Calculated properties

Within optB86b-vdW, Al5Co2MnPtNi (#6) (in the Fe5Co2MnPtNi lattice) is found to have a magnetic moment per atom of 0.1 μ_B/atom.
Within DFT-LDA, antiperovskite Fe3RhN (Pm-3m) is found to have a magnetic moment per atom of 1.6 μ_B/atom. In experiments on it, the saturation moment per atom is 1.66 μB (powder, saturation magnetisation).
Within r2SCAN meta-GGA, WReSe4 (#187) is found to have a magnetic moment per atom of 0.2 μ_B/atom.
RuCo (R-3m) was studied in DFT (PBEsol), where its magnetic moment per atom equals 0.0 μ_B/atom.
Within r2SCAN meta-GGA, NaFe2F7 (#65) is found to have a magnetic moment per atom of 0.0 μ_B/atom.
Within DFT (PBEsol), Fe2CoPdB2 (Pma2) is found to have a magnetic moment per atom of 0.8 μ_B/atom.
Within DFT (PBEsol), β-copper(II) pyrophosphate (12 GPa) is found to have a magnetic moment per atom of 0.2 μ_B/atom.
Within revPBE, LaMn2Ag3 (#191) is found to have a magnetic moment per atom of 1.2 μ_B/atom.
Within DFT-LDA, nickel is found to have a magnetic moment per atom of 0.6 μ_B/atom. Experiment gives it a saturation moment per atom of 0.62 μB (fcc).
cubic SrVO3 (alternating spin-up and spin-down (111) planes) was studied in HSE06 hybrid DFT (remark: doubtful), where its magnetic moment per atom equals 0.0 μ_B/atom.
MnNi6Pt (#123) was studied in PW91 (remark: doubtful), where its magnetic moment per atom equals 0.8 μ_B/atom.
Within r2SCAN meta-GGA, calcite-type manganese(II) carbonate ((10-10)-plane biaxial strain: +1%) is found to have a magnetic moment per atom of 0.0 μ_B/atom.
LiCoMn2O6 (#12) was studied in PBE+U, where its magnetic moment per atom equals 0.0 μ_B/atom.
Co2B (I4/mcm) was studied in LDA (VWN), where its magnetic moment per atom equals 0.5 μ_B/atom. Experiment gives it a saturation moment per atom of 0.507 μB (Al2Cu type, bulk magnetic measurements).
Gd3Pd4As4 (#47) was studied in PBE+U, where its magnetic moment per atom equals 2.0 μ_B/atom.
Within PBE+U, EuW4Si2 (#58) is found to have a magnetic moment per atom of 1.0 μ_B/atom.